Calculated properties

barium magnesium sulfide (BaMg3S4) (No. 221)
functional: DFT (PBE)
average volume per atom: 23.1 Å³/atom

B2 AlNi (No. 221)
functional: DFT (PBEsol)
average volume per atom: 11.7 Å³/atom
measured: volume 11.96 Å³/atom (diffraction)